{"compound": "Sr₂IrO₄", "space_group": "I4/mmm, tetragonal", "method": "r2SCAN meta-GGA", "formation energy from the elements [eV/atom]": -2.17}
{"compound": "layered LiCoO₂", "method": "r2SCAN+U", "formation energy from the elements [eV/atom]": -1.70, "measured": "formation enthalpy = -1.757 eV/atom (powder, 298 K, high-temperature oxide melt drop solution calorimetry)"}
{"compound": "HfPdCuIn", "space_group": "F-43m", "method": "r2SCAN+rVV10", "formation energy from the elements [eV/atom]": -0.49}
{"compound": "TmAgTe₂", "space_group": "P3̄m1, trigonal", "method": "r2SCAN+rVV10", "formation energy from the elements [eV/atom]": -1.05}